DFT results

- Ni3Sn2O2 (space group R-3m): PET-MAD-S 1.6 (machine-learned potential) volume 14 Å³/atom
- zincblende mercuric telluride: Stillinger-Weber (force field) volume 34 Å³/atom [experimental value: volume 33.50 Å³/atom (diffraction)]
- A15 trivanadium silicide (space group Pm-3n): PBEsol volume 13 Å³/atom [experimental value: volume 13.24 Å³/atom (diffraction)]
- D022 niobium trialuminide: PBE volume 16 Å³/atom
- CsCl-type CaPd (space group Pm-3m): PET-OMat-S (machine-learned potential) volume 22 Å³/atom
- B3 beryllium telluride: LDA volume 21 Å³/atom
- beta-lithium nitride: PBE volume 9 Å³/atom [experimental value: Li3N (P6/mmm): volume 11.36 Å³/atom (diffraction)]
- tetragonal ordered In0.75Ga0.25As (space group P-4m2): PET-OMAD-S (machine-learned potential) volume 27 Å³/atom
- fluorite-type lanthanum dihydride: LDA volume 14 Å³/atom [experimental value: volume 15.09 Å³/atom (diffraction)]
- tetragonal PtS (platinum monosulfide) (space group P4_2/mmc), under an applied pressure of 8 GPa: r2SCAN volume 18 Å³/atom [experimental value: PtS (P42/mmc) at ambient pressure: volume 18.36 Å³/atom (diffraction)]
- AlB2-type zirconium diboride, under an applied pressure of 5 GPa: PET-MAD-S 1.6 (machine-learned potential) volume 10 Å³/atom [experimental value: ZrB2 (P6/mmm) at ambient pressure: volume 10.18 Å³/atom (diffraction)]
- orthorhombic RuSe2 (ruthenium diselenide) (space group Pnnm): PET-OMat-S+D3(BJ) (machine-learned potential) volume 18 Å³/atom [experimental value: RuSe2 (Pa-3): volume 17.41 Å³/atom (diffraction)]
- zincblende aluminum arsenide, uniaxial [001] strain of +0.5%: GFN1-xTB (tight binding) volume 22 Å³/atom [experimental value: unstrained AlAs (F-43m): volume 22.67 Å³/atom (diffraction)]
- tetragonal ordered InP0.75As0.25 (space group P-4m2): GFN1-xTB (tight binding) volume 27 Å³/atom
- zincblende cadmium telluride: PBE volume 36 Å³/atom [experimental value: volume 34.01 Å³/atom (diffraction)]
- zinc-blende AlP (space group F-43m), -1.5% biaxial strain in the (001) plane: TPSS volume 20 Å³/atom
- hexagonal molybdenum phosphide, under an applied pressure of 6 GPa: PBEsol volume 14 Å³/atom [experimental value: MoP (P-6m2) at ambient pressure: volume 14.35 Å³/atom (diffraction)]
- cubic potassium antimonide (space group Fm-3m): r2SCAN volume 38 Å³/atom [experimental value: volume 38.29 Å³/atom (diffraction)]
- Ca2AsI (space group R-3m): LDA volume 29 Å³/atom [experimental value: volume 31.10 Å³/atom (diffraction)]
- hcp metallic lithium: PBEsol volume 20 Å³/atom [experimental value: volume 21.34 Å³/atom (78 K, diffraction)]
- tetragonal Co2Si2Y (space group I4/mmm): PET-OMAD-S (machine-learned potential) volume 14 Å³/atom
- tetragonal TaW2 (space group I4/mmm): PBE volume 17 Å³/atom
- tetragonal B2GaN2P (space group I-4m2), biaxially strained by +3.6% in the (001) plane: MACE-MPA-0 (machine-learned potential) volume 10 Å³/atom
- CsCl-type RuSc: r2SCAN volume 16 Å³/atom [experimental value: volume 16.43 Å³/atom (diffraction)]